Simulation summary

PBEsol gives tetragonal tungsten digermanide (WGe$_{2}$) (I4/mmm) (on the lattice of WSi2) an electronic density of states near the Fermi level (within about 0.2 eV) of 0.179 states/eV per atom and an average v$_{F}$ of 5.022 10⁵ m/s.

PBEsol gives tetragonal Sc$_{2}$Ga$_{2}$YN$_{5}$ (scandium gallium yttrium nitride) (I$\bar{4}$m2) a calculated E$_{g}$ (direct) of 1.879 eV.

rigid-ion Morse (force field) predicts that tetragonal CaSrSn$_{2}$O$_{6}$ (calcium strontium tin oxide) (P4/mmm) has an elastic stiffness coefficient c$_{44}$ of 83.08 GPa, a Poisson's ratio (Voigt–Reuss–Hill average) of 0.254, a polycrystalline P-wave velocity of 6.953 km s⁻¹, a polycrystalline transverse sound velocity of 3.994 km s⁻¹ and a Debye temperature Θ$_{D}$ from the average sound velocity of 558.9 K.

PBE+D3(BJ) predicts that monoclinic ordered HfS$_{1.25}$Te$_{0.75}$ (Pm) (-1.5% uniaxial strain along [010]) has an electronic density of states near the Fermi level (within about 0.4 eV) of 0.178 states/eV per atom, a strain-induced change in total energy of 1.478 meV/atom and a tension-positive uniaxial stress of -1.221 GPa.

HSE06 gives trigonal MgCdNF (P3m1) (at 6 GPa) a calculated E$_{g}$ (direct) of 0.251 eV.

PBE gives orthorhombic potassium metaniobate (started as Amm2) a cell volume per atom of 13.4 A^3/atom. As measured, it has a volume of 12.94 Å³/atom (diffraction).

SevenNet-l3i5 (machine-learned potential) gives monoclinic FeCoNi$_{2}$B$_{4}$ (iron cobalt nickel boride) (Pm) (-1.2% uniaxial strain along [100]) a cell volume per atom of 8.0 A^3/atom.

SevenNet-l3i5 (machine-learned potential) gives Pb3Zr2O7 (I4/mmm) (remark: without LO-TO splitting) a highest optical phonon frequency at Γ of 665 1/cm.

PBEsol predicts that cubic lanthanum oxide fluoride (LaOF) (F$\bar{4}$3m) has an energy per atom referenced to the R$\bar{3}$m structure of 50.28 meV/atom.

PET-OMat-S (machine-learned potential) predicts that monoclinic dialuminum trisulfide (Al$_{2}$S$_{3}$) (Cc) (on the lattice of Ga2S3) has a lowest zone-center optical phonon frequency (negative if imaginary) of 87.87 1/cm.

r2SCAN predicts that cubic Rb$_{3}$Bi has a unit cell dimension a of 9.004 Å, a ρ$_{calc}$ of 4.235 g/cm^3 and an average distance from each atom to its closest neighbor of 3.899 Å. As measured, it has a = 8.898 Å (Fe3Al type (D0_3)) and a density of 4.27 g/cm³ (cubic, X-ray density).

HSE06 predicts that an atomically thin sheet of ordered GeS$_{0.5}$Se$_{0.5}$ has a calculated bandgap energy of 1.45 eV.

WC gives rhombohedral barium dicarbide (BaC$_{2}$) (R$\bar{3}$m) an enthalpy of formation of 0.15 eV per atom. Experiment gives BaC2 (I4/mmm) a formation enthalpy of -18 kcal/mol (298 K).

optB88-vdW predicts that orthorhombic Cs$_{2}$PtBr$_{3}$F$_{3}$ (Fmm2) (remark: doubtful) has a hole eff. mass (directional harmonic avg.) of 1.115 m₀.

HSE06 gives trigonal CuZnO$_{2}$ (copper zinc oxide) (P3m1) a calculated bandgap energy of 0.00 eV.

LDA predicts that orthorhombic RbPbI$_{2}$Br (Pmmm) (at 1.5 GPa, started as Pmmm) has a calculated bandgap energy of 1.80 eV.